1. rock-salt europium telluride: r2SCAN+rVV10 volume 34.4 Å³ per atom; vs experimental value: volume = 35.68 Å³/atom (diffraction)
2. BiVI₅Br (Cc, no. 9): r2SCAN+rVV10 volume 37.9 Å³ per atom